DFT results

1. TiSiC2 [P63mc], on the lattice of HfSiC2: DFT-PBEsol calculated Eg (direct) 1.078 eV
2. TiSi2 [Immm]: DFT-PBEsol calculated VBM–CBM gap 0.00 eV; vs observed: TiSi2 (Fddd): band gap = 0 eV (a metal, no gap)
3. Pb2TeS [P-4m2]: PET-OMAD-S (machine-learned potential) V/N 39.8 A^3/atom
4. F6HfRb2 [P-3m1]: RPBE V/N 20.1 A^3/atom; vs observed: volume = 17.43 Å³/atom (diffraction)
5. AgNi2Sn [F-43m]: RPBE (remark: without LO-TO splitting) ω_max(Γ) 195 cm^-1
6. LaNiBN [P4/nmm]: DFT-PBEsol length of lattice vector a 3.705 angstrom, c-axis lattice parameter 7.369 angstrom, ρ_calc 7.303 g/cm³, mean nearest-neighbour (NN) spacing 1.880 angstrom, distance from nickel to the closest atom in its first coordination shell 2.121 angstrom, maximum first-shell Ni–neighbour separation r_max 2.121 angstrom; vs observed: a = 3.72, c = 7.59 Å
7. O3SnZr [R3m], (0001) plane strained biaxially by -0.5%: DFT-PBEsol lowest optical-branch frequency at the BZ center (negative for an imaginary mode) 137.5 cm^-1, direction-averaged optical dielectric constant 5.972, directionally averaged long-wavelength refractive index 2.444, birefringence (ne − no) -0.103
8. InGaSe2 [I222]: PET-OMat-S (machine-learned potential) V/N 26.7 A^3/atom
9. rutile O2Ti [P4_2/mnm], (001) plane strained biaxially by -0.5%: r2SCAN+D3(BJ) (remark: without LO-TO splitting) ω_max(Γ) 830 cm^-1; vs observed: unstrained O2Ti (rutile, P42/mnm): highest zone-centre phonon = 24.78 THz (B2g mode, Raman scattering)
10. pre-perovskite PbTiO3 [I4/m], -2.25% biaxial strain in the (110) plane, other dimensions held: PBE0 calculated Eg (direct) 4.453 eV
11. Bi2SnTe4, two-dimensional crystal: PET-OMat-S (machine-learned potential) (remark: without LO-TO splitting) ω_max(Γ) 137 cm^-1
12. CCu2V4 [Fd-3m]: DFT-PBE net magnetization 0.00 μB per atom
13. Li2VS2 [P-4m2]: DFT-PBE net magnetization 0.60 μB per atom
14. GeSi2 [Imm2], at 2 GPa: DFT-PBEsol length of lattice vector a 3.878 angstrom, cell length b 11.61 angstrom, c-axis lattice parameter 5.470 angstrom, ρ_calc 3.473 g/cm³, mean nearest-neighbour (NN) spacing 2.354 angstrom, distance from silicon to the closest atom in its first coordination shell 2.336 angstrom
15. zinc-blende GaAs [F-43m], +3% uniaxial strain along [110], other dimensions held: GFN1-xTB (tight binding) (remark: without LO-TO splitting) ω_max(Γ) 208 cm^-1; vs observed: unstrained GaAs (F-43m): highest zone-centre phonon = 268.2 cm⁻¹ (far-infrared ellipsometry)
16. KLaO6Sn2 [P4/mmm], [001] axis strained uniaxially by +1.5%: DFT-PBEsol length of lattice vector a 4.033 angstrom, c-axis lattice parameter 8.299 angstrom, ρ_calc 6.292 g/cm³, mean nearest-neighbour (NN) spacing 2.194 angstrom, distance from lanthanum to the closest atom in its first coordination shell 2.694 angstrom, maximum first-shell La–neighbour separation r_max 2.852 angstrom
17. ordered Hf0.25Zr0.75O2 [I-42m]: DFT-PBEsol static εr 51.9
18. CHfN2W2 [P3m1], under an applied pressure of 6 GPa: DFT-r2SCAN calculated VBM–CBM gap 0.00 eV
19. Co2Ni3Ru3 [P-4m2]: DFT-r2SCAN electronic density of states near the Fermi level (within about 0.2 eV) 1.037 states/eV per atom, spin polarization around the Fermi energy -16.29 %, maximum site-projected spin moment 1.835 μB
20. BLiS2 [P3m1], uniaxial strain ∥ [0001]: +2%, transverse dimensions constant: GW (G0W0 from PBE) calculated Eg (direct) 2.507 eV
21. YAlO3 [R-3c]: GW (G0W0 from PBE) calculated VBM–CBM gap 7.05 eV
22. HfZrNbN3 [P-3m1], +1.5% biaxial strain in the (0001) plane: DFT-PBE calculated VBM–CBM gap 0.00 eV
23. Al2Cu [P-3m1], constrained to the NiAl2 lattice: PET-OMat-S (machine-learned potential) lowest optical-branch frequency at the BZ center (negative for an imaginary mode) 163.8 cm^-1
24. GaP [P63mc], at 10 GPa: DFT-PBE calculated VBM–CBM gap 1.42 eV; vs observed: GaP (P63mc): band gap = 2.19 eV (nanostructure, film, 10 K, photoluminescence excitation)
25. Ag2CuSn [Pmm2], (001) plane strained biaxially by -2%: DFT-PBE length of lattice vector a 4.624 angstrom, cell length b 5.868 angstrom, c-axis lattice parameter 5.210 angstrom, ρ_calc 9.351 g/cm³, mean nearest-neighbour (NN) spacing 2.860 angstrom, distance from copper to the closest atom in its first coordination shell 2.849 angstrom
26. ordered Sn0.25Si0.75 [R3m]: SevenNet-0 (machine-learned potential) (remark: without LO-TO splitting) ω_max(Γ) 398 cm^-1
27. AsGa5NP3 [Imm2]: DFT-r2SCAN formation energy from the elements -0.39 eV per atom
28. La3N3O4Si2 [Immm], (001) plane strained biaxially by +0.75%: vdW-DF-cx V/N 11.9 A^3/atom
29. HfNb3Si8 [C222]: PET-MAD-S 1.6 (machine-learned potential) lowest optical-branch frequency at the BZ center (negative for an imaginary mode) 114.2 cm^-1
30. O12Sb4Si3 [I-43d]: DFT-PBE V/N 15.0 A^3/atom
31. GeSe, sheet, -1.5% biaxial strain in its plane: RPBE (remark: doubtful: it relaxed to a cell whose proportions differ from the given one's by over 8%) strain energy per atom 2.597 meV per atom, average in-plane stress (tensile positive) -0.659 N/m
32. Al2InSb3 [P3m1], [0001] axis strained uniaxially by +0.5%: PBE+D3 V/N 31.9 A^3/atom